Simulation summary

When CeTaO4 [Cmc21] is calculated with r2SCAN meta-GGA, the calculated band gap is 0.65 eV. We ran DFT (PBE) on Cs3NbSe4 [I-43m] and found that its density is 3.91 g/cm³, its energy above competing phases is 55 meV/atom and its cohesive energy is 3.59 eV/atom. We ran r2SCANh on GeSO4 [Pnma] and found that its volume is 13.9 Å³ per atom. We ran r2SCAN meta-GGA on Na3Ag2Cu(CN)6 [C2/m] and found that its volume is 16.8 Å³ per atom. We ran r2SCAN+U on monoclinic perovskite BiMnO3 [C2/c] and found that its formation energy is -1.69 eV per atom. We ran r2SCAN+rVV10 on Cs5Lu3Cr2S10 [R-3m] and found that its density is 5.28 g/cm³, its energy above competing phases is 24 meV/atom and its cohesive energy is 4.54 eV/atom. We ran r2SCAN+rVV10 on Hg3Cl2 [I4/mmm] and found that its density is 7.06 g/cm³, its energy above competing phases is 102 meV/atom and its cohesive energy is 1.46 eV/atom. When Na2Fe2OSe2 [I4/mmm] is calculated with r2SCAN meta-GGA, the density is 4.51 g/cm³, the energy above competing phases is 56 meV/atom and the cohesive energy is 3.82 eV/atom. We ran r2SCAN+D4 on NH4HPI3 [P-1] and found that its density is 3.33 g/cm³ and its energy above competing phases is 28 meV/atom. When Na2ZnS2 [Ibam] is calculated with evGW0 from r2SCAN, the least direct gap by evGW0 is 4.67 eV. We ran HSEsol on Rb2Li3AlSe4 [C222] and found that its net magnetic moment is 0.00 μB per atom. When Mn4Co3Al [R3m] is calculated with r2SCAN meta-GGA, the formation energy is -0.25 eV per atom. We ran r2SCAN meta-GGA on rhombohedral Th2Fe7 [R-3m] and found that its formation energy is 0.04 eV per atom. When Li5OsO6 [C2/m] is calculated with r2SCAN meta-GGA, the density is 5.21 g/cm³, the energy above competing phases is -127 meV/atom and the cohesive energy is 4.61 eV/atom. Measurements on K2LiAlH6 (R-3m) find a density of 1.571 g/cm³. When K2LiAlH6 [Fm-3m] is calculated with r2SCAN meta-GGA, the density is 1.67 g/cm³, the energy above competing phases is 7 meV/atom and the cohesive energy is 2.45 eV/atom. We ran r2SCAN meta-GGA on Ba2SrZr2O7 [Cmc21] and found that its calculated least direct gap is 4.11 eV. We ran DFT (PBE) on Co2As [P-62m] and found that its largest atomic moment is 0.91 μB, its magnetisation is 0.36 T, its size of the spin polarisation at Fermi level is 86 % and its lead of parallel spins over the best other order is 18 meV per magnetic atom. When Sr2Ni2O5 [Pbam] is calculated with r2SCAN+U, the formation energy is -1.93 eV per atom. We ran r2SCAN+rVV10 on Pt2SBr2 [Pmmm] and found that its formation energy is -0.36 eV per atom. When Er(OH)3 (P63/m) is measured, the volume is 8.50 Å³/atom (diffraction). We ran r2SCAN meta-GGA on Er(OH)3 [P63/m] and found that its volume is 8.3 Å³ per atom. When TaSCl [R3m] is calculated with HSE06 hybrid DFT, the calculated band gap is 1.23 eV. We ran DFT (PBE) on CrTi2O6 [C2/c] and found that its volume is 11.3 Å³ per atom. We ran PBEsol+DMFT at 600 K on Rb2MnO3 [C2/c] (double counting: following, kelvin: 600) and found that its magnetic ions' share of the states at the poorer edge of the gap by DMFT, taken as 0 if there is no gap or a wide band sets it is 61 %. We ran r2SCAN+rVV10 on CsSiCl3 [Pm-3m] and found that its net magnetic moment is 0.00 μB per atom. When Li4Fe3AlO8 [R-3m] is calculated with r2SCAN+U, the density is 4.11 g/cm³. When NaGeAsO5 [Pbam] is calculated with r2SCAN meta-GGA, the formation energy is -1.61 eV per atom. When PbGeO3 [R-3] is calculated with r2SCAN meta-GGA, the formation energy is -1.59 eV per atom. We ran r2SCAN+rVV10 on Ca2C6S [R-3m] and found that its net magnetic moment is 0.00 μB per atom. When Cu2CoI4 [I-42m] is calculated with HSE06 hybrid DFT, the volume is 32.5 Å³ per atom. We ran r2SCAN+rVV10 on KAg3S2 [C2/m] and found that its volume is 21.6 Å³ per atom. We ran BEEF-vdW on Tl2CaO4 [Cmcm] (compare: elements) and found that its formation energy in BEEF-vdW is -1.324 eV per atom and its spread of the formation energy over BEEF-vdW's ensemble is 0.225 eV per atom. When SrZnO2 [I-42d] is calculated with DFT (PBE), the density is 5.16 g/cm³, the energy above competing phases is 78 meV/atom and the cohesive energy is 4.24 eV/atom.